DFT results

## ordered WGe0.8Si1.2 in P1, No. 1, neutral vacancy on the germanium sublattice (site 1 of 4), 30-atom supercell, referenced to the pure elements
DFT-PBEsol results
formation energy: 1.6 eV

## (010)-oriented β-NaFeO2-type lithium indium selenide surface, 12.8 Å thick film
r²SCAN+rVV10 results
theoretical band gap: 2.3 eV
experimental value: bulk LiInSe2 (orthorhombic, Pna21): band gap = 2.86 eV (direct)

## (010)-oriented CoFe surface in P21/m, No. 11, 8.0 Å thick film
DFT-PBEsol results
remark: doubtful: it includes the strain energy of another functional's geometry
surface energy: 2.9 J/m²

## Hf3S5Se in R3, No. 146
DFT-r2SCAN results
hole mass (harmonic mean over directions): 0.751 m_e

## Mg2Ag in I4/mmm, (001) surface, 20.2 Å film
DFT-PBEsol results
remark: doubtful: the k-mesh, or the interpolation on it, may be too coarse
density of states within about 0.2 eV of the Fermi level: 0.284 states/eV per atom

## beta-MgCl2 in P-3m1
r²SCAN+D3(BJ) results
volume: 22 Å³ per atom
experimental value: volume = 22.68 Å³/atom (diffraction)

## AuCuIn8 in C222, No. 21
DFT-PBEsol results
theoretical band gap: 0.0 eV

## Mg2Pb in Fm-3m, (111) surface, 4.0 Å film
PW91 results
remark: doubtful
density of states within about 0.2 eV of the Fermi level: 0.175 states/eV per atom

## (010)-oriented TiGeO4 surface in Cmmm, No. 65, 6.4 Å thick film
DFT-PBE results
ionization potential: 8.0 eV

## ordered Sn0.1Ge0.7Si0.2 in Cm, No. 8, neutral germanium-on-tin antisite defect, 40-atom supercell, referenced to the pure elements
DFT-PBE results
remark: doubtful: it includes the strain energy of another functional's geometry
formation energy: -0.6 eV

## Pb4Sn2SeSTe4 in Cm, No. 8
GLLB-SC results
theoretical band gap: 1.0 eV

## W2MoS3Se3 in Cm, sheet, 2 layers
PBE+D3(BJ) results
hole mass (harmonic mean over directions): 1.118 m_e

## (110)-oriented AuIn surface in P4/mmm, No. 123, 7.8 Å thick film
WC results
remark: doubtful: it includes the strain energy of another functional's geometry
surface energy: 0.5 J/m²

## YMn6Sn4Ge2 in P6/mmm, No. 191
DFT-PBEsol results
net magnetic moment: 0.9 μB per atom
experimental value: saturation moment per atom = 0.9846 μB (hexagonal, Ge on 2c, single crystal, 1.8 K, DC magnetization)

## InPbTe2 in P4/mmm, (110) surface, 6.3 Å film
DFT (LDA) results
remark: doubtful: it includes the strain energy of another functional's geometry
surface energy: 0.3 J/m²

## (001)-oriented orthorhombic platinum monogermanide surface, 12.2 Å thick film
DFT-PBEsol results
remark: doubtful
density of states within about 0.2 eV of the Fermi level: 0.356 states/eV per atom

## ZrSn2S6 in C2/m, No. 12, 2D sheet, layer number N = 1
r²SCAN+D3(BJ) results
ionization potential: 7.0 eV

## PbHgSe2 in R3m
DFT (LDA) results
bulk modulus: 28 GPa

## LiAuI4 in P21/c, sheet, 2 layers
r²SCAN+D3(BJ) results
ionization potential: 6.4 eV

## ordered In0.5Ga0.5N in R3m, No. 160, sulfur substitutional on nitrogen (next to 1 Ga and 3 In), 25% S doping
RPBE results
remark: doubtful: the moment doesn't fit the electron count, so bands are partly filled on this k-mesh
net spin moment of the cell: 0.635 μB
largest spin moment on one atom: 0.227 μB

## rock-salt zirconium nitride
DFT-PBE results
density of states within about 0.4 eV of the Fermi level: 0.331 states/eV per atom

## LuZrPtAu3 in Cm
SevenNet-l3i5 (machine-learned potential) results
volume: 19 Å³ per atom

## (100)-oriented Ga4AlPAs4 surface in I-4m2, No. 119, 4.0 Å thick film
DFT-PBEsol results
ionization potential: 5.3 eV

## Fe2Co3Ni3 in P-4m2, No. 115, neutral hydrogen at an interstitial site, 32-atom supercell, referenced to the pure elements
DFT (LDA) results
formation energy: -0.2 eV